Simulation summary

formula  symmetry  method  result  experimental value
Ba4Ge3S9Cl2  P63  vdW-DF3-opt2  lattice parameter a 9.759 Å; lattice parameter c 12.009 Å  a = 9.82, c = 12.054 Å (hexagonal)
defect chalcopyrite CdGa2S4  I-4  vdW-DF-cx  volume per atom 22.2 Å³ per atom  volume 22.37 Å³/atom (diffraction)
Dy2Ba3P4S16  Pbcn  DFT (LDA)  volume per atom 23.1 Å³ per atom  volume 24.72 Å³/atom (293 K, diffraction)
B27 iron monoboride  -  DFT-PBEsol  lattice parameter a 5.318 Å; lattice parameter c 3.955 Å  a = 5.501, b = 2.948, c = 4.06 Å (powder X-ray diffraction, on the paper's own axes)